Computed values

SrLu2S2H4 [I4/mmm] by SevenNet-0 (machine-learned potential) -> volume 15 Å³ per atom
Lu2O3 [R-3, rhombohedral] by r2SCAN -> volume 14 Å³ per atom; vs measured: Lu2O3 (I213): volume 14.02 Å³/atom (diffraction)
Ag3Ni2 [R-3m, rhombohedral] by PBEsol -> lowest optical phonon at the zone centre (negative if imaginary) 55.00 cm⁻¹
Ru3Ta2Sc [P4/mmm, tetragonal] by HSE06 -> formation energy -0.7 eV per atom
PbAg2SrCl6 [R-3, rhombohedral], +0.75% uniaxial deformation along [1-100] by HSE06 (remark: doubtful: the k-points may have missed a band edge, or a crossing of bands) -> calculated band gap 4.6 eV
Hg3CdSeS2Te [Cm, monoclinic] by HSE12+SOC -> electron effective mass 0.05 electron masses
Ta2SrO6 [C2/m, monoclinic] by r2SCAN+D3(BJ) -> calculated smallest direct gap 4.699 eV; vs measured: Ta2SrO6 (orthorhombic, Pnma): band gap 4.4 eV
AlRuTa [P-62m, hexagonal] by SevenNet-0 (machine-learned potential) -> bulk modulus 185 GPa
PbRaSO6 [P312, trigonal] by LDA (remark: doubtful: it includes the strain energy of another functional's geometry) -> formation energy -1.7 eV per atom
10H-ZnS, biaxially strained by -2.4% in the (0001) plane, cell otherwise fixed by AM05 -> calculated smallest direct gap 2.293 eV; vs measured: unstrained ZnS (sphalerite, F-43m): band gap 3.54 eV (298 K)
AlNi2AgO4 [I-42m, tetragonal] by PBEsol+U -> magnetic moment 0.5 μB per atom
AlIn2N3 [I-4m2, tetragonal], (001) in-plane biaxial strain of -0.75% by PBEsol -> volume 14 Å³ per atom
CuKS [Cmcm, orthorhombic] by r2SCAN -> electron effective mass 0.20 electron masses
Ba2Ag2SeTeH2 [P4mm] by HISS+SOC -> volume 24 Å³ per atom
Cd4S2SeTe [Amm2] by vdW-DF-C09 -> lowest optical phonon at the zone centre (negative if imaginary) 23.17 cm⁻¹
Pd2Nb [Cmcm, orthorhombic] by PBEsol -> phonon-limited resistivity at 300 K 30 μΩ cm